{"compound": "face-centered cubic gold", "measured": "longitudinal speed of sound = 3.24 km/s (approximate), transverse speed of sound = 1200 m/s (293 K, hard drawn), Debye temperature = 175 K (from electrical resistivity)", "method": "SevenNet-l3i5 (machine-learned potential)", "aggregate compressional wave velocity V_P [km/s]": 2.904, "transverse wave speed c_T in a polycrystalline solid [km/s]": 0.739, "Debye temperature from elastic constants [K]": 95.60}
{"compound": "AlBNP", "space_group": "R3m", "method": "PBEsol", "C33 [GPa]": 396.1, "C44 [GPa]": 81.70, "ν (Hill average)": 0.223, "aggregate compressional wave velocity V_P [km/s]": 10.43, "transverse wave speed c_T in a polycrystalline solid [km/s]": 6.226, "Debye temperature from elastic constants [K]": 910.4}
{"compound": "B2NP", "space_group": "I-42d", "method": "vdW-DF-C09", "CBM effective mass [mₑ]": 0.34}
{"compound": "TaCo2Al", "space_group": "P4/mmm", "method": "PBEsol", "calculated electronic band gap [eV]": 0.0}
{"compound": "cubic mercuric fluoride", "system": "at the lattice parameters of CdF2", "method": "PBEsol", "calculated electronic band gap [eV]": 0.7}
{"compound": "hexagonal cadmium sulphide", "measured": "shear modulus = 15 GPa (hexagonal, polycrystal, 293 K), Young's modulus = 42 GPa (hexagonal, 293 K, polycrystal average from single-crystal data), C11 = 85.65 GPa (hexagonal, single crystal, 298 K), C12 = 52.08 GPa (B4 (α-ZnS type), 300 K), C13 = 47.3 GPa", "method": "PBEsol", "Voigt–Reuss–Hill shear modulus [GPa]": 17.32, "Hill Young's modulus E_H [GPa]": 47.51, "C11 [GPa]": 86.01, "C12 [GPa]": 52.70, "C13 [GPa]": 45.39}
{"compound": "cristobalite-type boron arsenate", "space_group": "I-4", "method": "r²SCAN", "CBM effective mass [mₑ]": 0.67}
{"compound": "ordered Ga0.5Al0.5As", "space_group": "P-4m2", "method": "GFN1-xTB (tight binding)", "cell volume per atom [Å³/atom]": 23}
{"compound": "InAlP2", "space_group": "P-4m2", "method": "PBEsol", "C13 [GPa]": 59.48, "C33 [GPa]": 107.2, "C44 [GPa]": 49.60, "ν (Hill average)": 0.287, "empirically estimated Vickers hardness [GPa]": 5.736, "aggregate compressional wave velocity V_P [km/s]": 5.847}
{"compound": "L12 PtPd3", "method": "SevenNet-l3i5 (machine-learned potential)", "cell volume per atom [Å³/atom]": 15}
{"compound": "AlB3N4", "space_group": "P-43m", "method": "GW (G0W0 from PBEsol)", "calculated lowest direct bandgap [eV]": 5.140}
{"compound": "WTiHfC2", "space_group": "R3m", "system": "at the lattice parameters of HfVWC2", "method": "PBE+rVV10L", "density of electronic states g(E) within roughly 0.2 eV on either side of the Fermi level [states/eV per atom]": 0.342}